Calculated properties

MgIrAl2 (P42/mnm) | DFT-PBE | atomic volume 18.3 Å^3/atom
VH (vanadium monohydride) (I-4m2) | DFT (r2SCAN) | atomic volume 8.2 Å^3/atom
Cd4Zr3Sc (I4/mmm) | DFT (r2SCAN) | atomic volume 21.6 Å^3/atom
Nb5Si3C (P63/mcm) | DFT (r2SCAN) | atomic volume 14.7 Å^3/atom
ZrBr2Cl2 (P2/c) | HSE06+D3 | atomic volume 29.4 Å^3/atom
InLiSb (F-43m) | DFT (r2SCAN) | atomic volume 23.3 Å^3/atom
Li2MgGa2 (R-3m) | DFT (r2SCAN) | atomic volume 16.0 Å^3/atom
PtPdLi2 (Pnma) | r2SCAN+rVV10 | atomic volume 13.5 Å^3/atom
Sm4O4Se3 (Amm2) | DFT (r2SCAN) | atomic volume 19.3 Å^3/atom [lab value: volume 19.02 Å³/atom (293 K, diffraction)]
In2Hg2PdCa (Pmma) | DFT (r2SCAN) | atomic volume 23.0 Å^3/atom
ZnBrCl (I212121) | r2SCAN+rVV10 | atomic volume 26.5 Å^3/atom
Al3NiY (Pnma) | DFT (r2SCAN) | atomic volume 17.4 Å^3/atom
Hg2SO4 (dimercury sulfate) (C2) | r2SCAN+rVV10 | atomic volume 16.2 Å^3/atom [lab value: Hg2SO4 (P2/c): volume 16.59 Å³/atom (295 K, diffraction)]
RuSc2PdTe2 (P-4m2) | optB86b-vdW | atomic volume 20.9 Å^3/atom
TiZr3Ge2O12 (C2) | DFT (r2SCAN) | atomic volume 10.6 Å^3/atom
AgO (P42/mmc) | DFT-PBEsol | atomic volume 14.3 Å^3/atom [lab value: AgO (C2/c): volume 13.33 Å³/atom (diffraction)]
SnCs4SbF3 (P3m1) | rev-vdW-DF2 | atomic volume 31.7 Å^3/atom
CuAgZn4 (F-43m) | DFT (r2SCAN) | atomic volume 14.2 Å^3/atom
ZnCdAg2 (P4/mmm) | DFT (r2SCAN) | atomic volume 17.1 Å^3/atom
GaPtGe (F-43m) | DFT-PBEsol | atomic volume 17.6 Å^3/atom
MoV2O8 (Pmmn) | DFT (r2SCAN) | atomic volume 13.3 Å^3/atom [lab value: MoV2O8 (Cmm2): volume 13.18 Å³/atom (diffraction)]
(CF4)(ClF) (R3m) | rev-vdW-DF2 | atomic volume 17.2 Å^3/atom
ZnLi2Se2 (R3m) | DFT (r2SCAN) | atomic volume 20.2 Å^3/atom
Tl3SeI (R-3) | r2SCAN+rVV10 | atomic volume 35.1 Å^3/atom